First-principles data

DFT (LDA) gives K2Sn2Se5 (space group C2/c) (at 1.5 GPa) a calculated electronic band gap of 0.7 eV.
DFT-PBEsol predicts that CaLaSn6 (space group P4/mmm) (+1% (110) biaxial strain) has a V/N of 26 Å3/atom.
HSE06+D3(BJ)-ATM predicts that Hg2Nb2O7 pyrochlore has a calculated Eg^dir of 2.687 eV.
DFT (LDA) gives ZrW2TiSi4 (space group Pmm2) (+1% biaxial strain in the (100) plane) a lattice constant a of 2.946 Å, a unit-cell edge length b of 8.036 Å, a unit cell dimension c of 5.179 Å, a mass density of 8.386 g/cc, a mean nearest-neighbour distance of 2.586 Å and a distance from zirconium to the closest atom in its first coordination shell of 2.737 Å.
MACE-MPA-0 (machine-learned potential) predicts that NaCl-type lutetium bismuthide (uniaxial [111] strain of -0.8%) has a V/N of 30 Å3/atom.
DFT-PBEsol predicts that HfGeSi2O8 (space group Pm) (+1.5% (010) biaxial strain) has an electron effective mass m* of 0.56 m₀.
EAM (force field) predicts that CoCu2 (space group P-3m1) has a V/N of 12 Å3/atom.
PET-MAD-S 1.6 (machine-learned potential) gives Cd4SSeTe2 (space group Pmm2) a softest optical mode frequency at q = 0 (negative if unstable) of -37.43 cm-1.
MS2 gives zinc-blende titanium carbide an electron effective mass m* of 0.48 m₀.
DFT-PBE predicts that ScCu (space group Pm-3m) (in the ScAg lattice) has a bulk modulus B0 of 42 GPa.
DFT-r2SCAN predicts that Sr2TiSnO6 (space group Pmm2) (remark: doubtful: it includes the strain energy of another functional's geometry) has a formation energy from the elements of -3.0 eV atom⁻¹.
SevenNet-l3i5 (machine-learned potential) predicts that C15b ZrNi5 ((111) biaxial strain, ε∥ = +2.4%, ε⊥ = 0) has a strain energy Es of 18.51 meV/atom and a half-trace of the in-plane stress tensor (compression negative) of 9.317 GPa.
DFT-PBEsol gives Mo3WO8 (space group P2/m) an average distance from the Mo site to its 6 nearest neighbors of 2.010 Å.
PET-OMat-S (machine-learned potential) gives Nb3Mn8Al (space group P3m1) (-2% (0001) biaxial strain) a V/N of 13 Å3/atom.
PBE0 predicts that wurtzite indium arsenide (space group P63mc) has a calculated Eg^dir of 1.104 eV. Measurements on InAs (wurtzite, P63mc) find a band gap of 0.48 eV (nanostructure, 10 K, polarized photocurrent spectroscopy).
DFT-PBEsol predicts that O3-NaScO2 (space group R-3m) (-1.5% (0001) biaxial strain) has a V/N of 11 Å3/atom. When unstrained NaScO2 (R-3m) is measured, the volume is 11.77 Å³/atom (diffraction).
PET-OMat-S (machine-learned potential) gives CuInSn (space group Cm) a V/N of 22 Å3/atom.
DFT-PBE gives FeCoGeSi (space group P21) (+1% biaxial strain in the (001) plane) (remark: doubtful) a DOS within ~0.2 eV of EF of 0.348 states/eV per atom and a spin polarisation of the electronic states near the Fermi level of -47.79 %.
MACE-MPA-0 (machine-learned potential) predicts that Ca2Co2O5 (space group Pbam) (remark: doubtful: it relaxed to a cell whose proportions differ from the given one's by over 8%) has a V/N of 12 Å3/atom. Experiment gives Ca2Co2O5 (Pbcm) a volume of 12.01 Å³/atom (300 K, diffraction).
DFT-PBE predicts that CuBaGaF6 (space group P312) has a mass density of 4.267 g/cc, a mean nearest-neighbour distance of 2.051 Å, a lattice constant a of 5.628 Å, a unit cell dimension c of 5.456 Å and an average distance from the Cu site to its 6 nearest neighbors of 2.268 Å.
DFT-PBEsol predicts that Ba2ZrTiO6 (space group Fm-3m) (+1% uniaxial strain along [110]) (remark: doubtful: the result may have an error that comes from the set-up or the analysis) has an electron effective mass m* of 0.59 m₀.
DFT-PBEsol gives ZnBC (space group P-6m2) a calculated electronic band gap of 0.0 eV.
MACE-MPA-0 (machine-learned potential) gives Sr2WO5 (space group Pnma) (+1% (001) biaxial strain) a V/N of 15 Å3/atom.
DFT-PBEsol gives Ba2ScNbO6 (space group P4/mmm) (-3% (001) biaxial strain) a relative change in the (001) interplanar spacing of 2.063 %.
DFT (LDA) predicts that Ge2Sc2Se5 (space group P-3m1) has an electron effective mass m* of 0.22 m₀.
PBE+D3(BJ) predicts that γ-indium monoselenide (space group R3m) (uniaxial [11-20] strain of +0.75%) has a lattice constant a of 4.038 Å, a unit cell dimension c of 24.85 Å, a mass density of 5.474 g/cc, a mean nearest-neighbour distance of 2.661 Å, a distance from indium to the closest atom in its first coordination shell of 2.660 Å and a longest In–X distance (X = first-shell neighbor) of 2.794 Å. As measured, unstrained InSe (rhombohedral, R3m) has a = 4.015 Å and a density of 5.59 g/cm³.
DFT-PBEsol gives TaSbSe5 (space group I4mm) a DOS within ~0.2 eV of EF of 0.464 states/eV per atom.
mBJ gives LaPbAlTiO6 (space group P42/mmc) (remark: doubtful) a hole conductivity effective mass (directional harmonic mean) of 0.984 m₀.
DFT (LDA) predicts that titanium disulfide (space group P-3m1) (+2.4% (0001) biaxial strain) has a softest optical mode frequency at q = 0 (negative if unstable) of 167.7 cm-1.
DFT-PBE gives SnSi5 (space group Imm2) a calculated Eg^dir of 0.585 eV.
MACE-MPA-0 (machine-learned potential) gives TiWAl2 (space group Cmmm) (remark: without LO-TO splitting) a highest optical phonon frequency at Γ of 292 cm-1.
LAK gives CoNi7Al8 (space group Pmmm) (+1% biaxial strain in the (001) plane) a net magnetization of 0.1 Bohr magnetons per atom.